{"formula": "CdBa2Ge2O7", "sg": "P-421m", "xc": "hybrid DFT (HSE06)", "net magnetic moment μ [Bohr magnetons per atom]": 0.0}
{"formula": "In2Sc4O9", "sg": "P-3c1", "xc": "hybrid DFT (HSE06)", "calculated direct gap E_g^dir [eV]": 5.52, "calculated E_g^SOC [eV]": 5.36}
{"formula": "Hf3SiC", "sg": "Cmcm", "xc": "Eliashberg theory (on r2SCAN's linear response, with PBEsol's spin-orbit correction)", "electron–phonon coupling constant times mean square phonon energy [meV²]": 376, "α²F-weighted log-average phonon energy from r2SCAN, including any correction for SOC [meV]": 20.1}
{"formula": "hibonite (Al12CaO19)", "experiment": "formation enthalpy -10720 kJ/mol (298 K, alkali borate solution calorimetry at 1063 K)", "xc": "r2SCAN0", "formation enthalpy [eV atom⁻¹]": -3.4}
{"formula": "HgAg2SiTe2Se2", "sg": "Fmm2", "case": "spin-paired calculation", "xc": "r2SCANh", "formation enthalpy [eV atom⁻¹]": -0.3}
{"formula": "AlSiCN", "sg": "P3m1", "xc": "an optimally tuned hybrid", "calculated bandgap [eV]": 4.9}
{"formula": "ZnNi6MgN2", "sg": "Fm-3m", "xc": "DFT (PBEsol)", "ω_log [meV]": 9.5, "clean-limit London penetration depth [nm]": 92, "ξ_clean [nm]": 11, "relative width of the superconducting gap distribution on the Fermi surface [%]": 94, "electron–phonon coupling constant times mean square phonon energy [meV²]": 432}
{"formula": "Al2Zn3Se6", "sg": "R3", "xc": "r2SCAN+rVV10", "calculated density [g/cm³]": 4.64, "energy above the lowest-energy combination of other phases [meV/atom]": 22, "cohesive energy [eV atom⁻¹]": 3.51}
{"formula": "MoBa3N3", "sg": "P63/m", "xc": "DFT (r2SCAN)", "volume [Å³/atom]": 25}
{"formula": "Hf3SiO8", "sg": "P-43m", "xc": "DFT (r2SCAN)", "κ_L along the highest-κ direction at 300 K (r2SCAN, BTE) [W/m-K]": 6.40}
{"formula": "Zr2GeTe", "sg": "P63/mmc", "xc": "DFT (r2SCAN)", "photon-energy span of the hyperbolic band [eV]": 0.00, "C*_ab": 3, "CIE 1976 lightness (L*)": 72, "colour coordinate a*": -3, "CIELAB b*": 2, "minimum plasma frequency over polarization directions [eV]": 2.24}
{"formula": "MgBaSi", "sg": "Pnma", "xc": "Boltzmann equation in the hybrid HSE06", "relative coherence contribution to the lattice thermal conductivity at 300 K (BTE, HSE06) [%]": 5.73, "κ_L,max/κ_L,min at 300 K (HSE06, BTE)": 1.84, "κ_L along the lowest-κ direction at 300 K (HSE06, BTE) [W/m-K]": 1.79, "HSE06 mean relative line width of the phonon modes at 300 K from the Peierls-Boltzmann equation [%]": 2.11, "average lattice thermal conductivity at 300 K (HSE06) [W/m-K]": 2.6}
{"formula": "NiGeO3", "sg": "R-3", "xc": "DFT (r2SCAN)", "formation enthalpy [eV atom⁻¹]": -1.6}
{"formula": "BiGdTe3(01-18) slab", "sg": "R3m", "xc": "r2SCAN+rVV10", "γ_surf [J/m²]": 0.5}
{"formula": "Tm3Al5O12", "sg": "Ia-3d", "xc": "DFT (r2SCAN)", "bulk modulus K [GPa]": 195}
{"formula": "Cu7Rh", "sg": "Fm-3m", "xc": "DFT (r2SCAN)", "formation enthalpy [eV atom⁻¹]": 0.0}
{"formula": "In2Ba3O5Cl2", "sg": "I4/mmm", "xc": "r2SCAN+rVV10", "formation enthalpy [eV atom⁻¹]": -2.6}
{"formula": "SnTi3O8", "sg": "P2", "xc": "DFT (r2SCAN)", "calculated density [g/cm³]": 4.98, "energy above the lowest-energy combination of other phases [meV/atom]": 26, "cohesive energy [eV atom⁻¹]": 6.27}
{"formula": "CaCu5", "sg": "P6/mmm", "xc": "DFT (r2SCAN)", "volume [Å³/atom]": 15}
{"formula": "Fe4Pt", "sg": "I4/m", "xc": "DFT (r2SCAN)", "calculated bandgap [eV]": 0.0}
{"formula": "La4O4Se3(013) slab", "sg": "Amm2", "xc": "DFT (r2SCAN)", "γ_surf [J/m²]": 0.7}
{"formula": "Th5SbTe4", "sg": "P4/mmm", "case": "element: Te", "xc": "PBEsol, harmonic", "PBEsol rms displacement of Te along one axis at 298 K [Å]": 0.076}
{"formula": "ordered Mg0.25Cd0.75Se", "sg": "P-43m", "xc": "r2SCAN+rVV10", "formation enthalpy [eV atom⁻¹]": -0.9}
{"formula": "ordered Mg0.75Cd0.25O", "sg": "Pmn21", "case": "temperature: 300, mass of: Cd, mass: 24.3", "xc": "Boltzmann equation in r2SCAN+rVV10, with Cd's mass set to 24.3", "κ_l,avg (300 K, BTE, r2SCAN, mass of one element modified) [W/m-K]": 38.72, "maximum directional κ_L at 300 K from the r2SCAN phonon Boltzmann transport equation with one element's mass modified [W/m-K]": 45.85, "κ_lat along the lowest-conductivity axis (T = 300 K, BTE, r²SCAN, mass of one atomic species changed) [W/m-K]": 34.40, "ratio of κ_ph along the most conductive direction to that along the least conductive at 300 K with one element assigned a different mass (Boltzmann transport, r²SCAN meta-GGA)": 1.33, "orientationally averaged lattice thermal conductivity κ_l at 300 K with monoisotopic elements and mass substitution on one species (Peierls–Boltzmann equation, r2SCAN) [W/m-K]": 40.73, "mean fractional linewidth ⟨Γ/ω⟩ at T = 300 K from the phonon BTE (r2SCAN, one element assigned a different mass) [%]": 0.55}
{"formula": "Ga3LaCaS7(221) slab", "sg": "Cmm2", "xc": "r2SCAN+rVV10", "γ_surf [J/m²]": 0.7}
{"formula": "LaAsO4", "sg": "I41/amd", "xc": "r2SCAN+rVV10", "calculated density [g/cm³]": 5.18, "energy above the lowest-energy combination of other phases [meV/atom]": 26, "cohesive energy [eV atom⁻¹]": 5.75}
{"formula": "Zr3MgO", "sg": "Cmcm", "xc": "DFT (r2SCAN)", "calculated density [g/cm³]": 5.63, "energy above the lowest-energy combination of other phases [meV/atom]": 85, "cohesive energy [eV atom⁻¹]": 5.46, "DOS at E_F [per eV per atom]": 0.56}
{"formula": "RhFe4Si(110) slab", "sg": "P4/mmm", "xc": "DFT (r2SCAN)", "γ_surf [J/m²]": 2.1}
{"formula": "CoCuCa2N2", "sg": "Pmmm", "xc": "hybrid DFT (HSE06)", "calculated bandgap [eV]": 1.3}
{"formula": "NaCo2(SeO4)2(OH)·H2O", "sg": "Cm", "xc": "r2SCAN+U, with HSE06's ε∞", "highest Γ-point phonon frequency including LO–TO splitting [cm⁻¹]": 3597}
{"formula": "Zn2Si2SbAs3(11-1) slab", "sg": "C2", "xc": "r2SCAN+rVV10", "γ_surf [J/m²]": 0.8}
{"formula": "Fe3ZrGe2", "sg": "P63/mmc", "xc": "DFT (r2SCAN)", "formation enthalpy [eV atom⁻¹]": -0.3}